Computed values

| compound | space group | system | functional | remark | maximum zone-center phonon frequency (no LO-TO splitting) [cm⁻¹] | expt. |
|---|---|---|---|---|---|---|
| ZrN | P63/mmc | - | PBEsol | without LO-TO splitting | 459 | - |
| Hf3GeO8 | Cmmm, No. 65 | - | MACE-MPA-0+D3(BJ) (machine-learned potential) | without LO-TO splitting | 778 | - |
| CsCl-type ErCd | - | - | MACE-MPA-0 (machine-learned potential) | without LO-TO splitting | 95 | - |
| BC8 germanium | - | - | LDA | without LO-TO splitting | 252 | Ge (diamond type, Fd-3m): highest zone-centre phonon = 301 cm⁻¹ (Raman scattering) |
| TlInN2 | P3m1, No. 156 | - | PET-MAD-S 1.6 (machine-learned potential) | without LO-TO splitting | 563 | - |
| theta-aluminum(III) oxide | - | - | PET-OMat-S+D3(BJ) (machine-learned potential) | without LO-TO splitting | 827 | Al2O3 (corundum, R-3c): highest zone-centre phonon = 751 cm⁻¹ (ceramic, Raman backscattering) |
| In3ScAl2N6 | P31m | - | PET-MAD-S 1.6 (machine-learned potential) | without LO-TO splitting | 696 | - |
| YGaO3 | P3m1 | - | MACE-MPA-0+D3(BJ) (machine-learned potential) | without LO-TO splitting | 658 | - |
| dihafnium sulfide | P6_3/mmc, No. 194 | - | PET-MAD-S 1.6 (machine-learned potential) | without LO-TO splitting | 312 | - |
| ordered Hf0.5Zr0.5N | P4/mmm, No. 123 | - | SevenNet-0 (machine-learned potential) | without LO-TO splitting | 370 | - |
| SnSi5C6 | P3m1, No. 156 | - | MACE-MPA-0 (machine-learned potential) | without LO-TO splitting | 842 | - |
| Fe2Co3Ni3 | R-3m, No. 166 | - | SevenNet-0 (machine-learned potential) | without LO-TO splitting | 264 | - |
| anti-Ruddlesden-Popper Sr4Sb2O | I4/mmm, No. 139 | - | PBE | without LO-TO splitting | 284 | - |
| ordered Cd0.5Zn0.5O | P3m1, No. 156 | ε_biax = +1.5% in the (0001) plane, all other strains zero | PBE | without LO-TO splitting | 486 | - |
| Ga2AlAs3 | P3m1, No. 156 | - | PBEsol | without LO-TO splitting | 363 | - |
| AgAu3 | Pm-3m, No. 221 | using the CuAu3 cell parameters | PBEsol | without LO-TO splitting | 194 | - |